Calculated properties

Fe5Pb (space group P2/m); DFT-PBEsol; atomic volume: 12.9 Å³/atom
Ti-Nb-Mo-Co compound TiNb₅Mo₄Co₂ (space group I4mm, tetragonal); SevenNet-0 (machine-learned potential); atomic volume: 16.0 Å³/atom
K2NiF4-type Cs₂AgF₄ (space group I4/mmm, tetragonal); DFT (LDA); atomic volume: 19.2 Å³/atom [measured: volume 21.27 Å³/atom (diffraction)]
CsNaZnS2 (space group C2/c); DFT-PBEsol; atomic volume: 25.8 Å³/atom
AlGa₅N₅P (space group P1, triclinic); DFT-PBEsol; atomic volume: 12.5 Å³/atom
CuNiSbS₃ (space group P2₁2₁2₁, orthorhombic); DFT-PBEsol; atomic volume: 17.8 Å³/atom
Sn₂Ge₃SeTe₄ (space group Imm2, orthorhombic); PET-OMat-S (machine-learned potential); atomic volume: 29.5 Å³/atom
barium palladium germanide (BaPdGe) (space group P2₁3, cubic); DFT (r2SCAN); atomic volume: 26.3 Å³/atom
ordered Sn₀.₅Ge₀.₅ (space group P2₁, monoclinic); hybrid DFT (HSE06); atomic volume: 25.7 Å³/atom
ordered Ta₀.₇₅Nb₀.₂₅Zn (space group I4mm, tetragonal); DFT-PBEsol; atomic volume: 16.3 Å³/atom
Co-Pt compound CoPt₂ (space group I4₁/amd, tetragonal); DFT-PBEsol; atomic volume: 13.7 Å³/atom
Mg-Ti-Rh compound MgTi₄Rh₅ (space group P4/mmm, tetragonal); PET-OMat-S (machine-learned potential); atomic volume: 15.1 Å³/atom
Zr5NbPt2 (space group P-4m2); PET-OMAD-S (machine-learned potential); atomic volume: 19.0 Å³/atom
ordered FeSn₀.₇₅Ge₀.₂₅ (space group P4/mmm, tetragonal); MACE-MPA-0 (machine-learned potential); atomic volume: 15.5 Å³/atom
Sr-Au-Ga compound SrAu₂Ga (space group P6₃/mmc, hexagonal); DFT-PBEsol; atomic volume: 22.9 Å³/atom
rhombohedral ScCuO₂; PET-OMAD-S+D3(BJ) (machine-learned potential); atomic volume: 12.3 Å³/atom [measured: volume 12.75 Å³/atom (diffraction)]